Calculated properties

Formula	Symmetry	Case	measured	Theory	Remark	Result
iron ditelluride	-	(010) slab, ≈9-Å-thick layer	-	LDA	-	density of states within about 0.2 eV of the Fermi level 1.028 states/eV per atom; spin polarisation near the Fermi level -45.45 %; largest spin moment on one atom 1.571 μB
SnGeF₄	P2₁	nanosheet, 2-layer-thick film	-	rVV10	doubtful	hole mass (harmonic mean over directions) 4.808 m_e
SnCs₂Br₂I₄(1 1 0) slab	Imm2	13.2-Å-thick slab	SnCs2Br2I4 (alloy, Fm-3m): optical gap 1.4 eV (film, UV-vis-NIR absorption edge)	HSE06@PBE	-	computed smallest direct gap 1.329 eV
C40 TaSi2	P6222	(0001) surface, 4.4 Å film	bulk TaSi2 (P6222): band gap 0 eV (a metal, no gap)	GGA-PBE	-	computed band gap 0.00 eV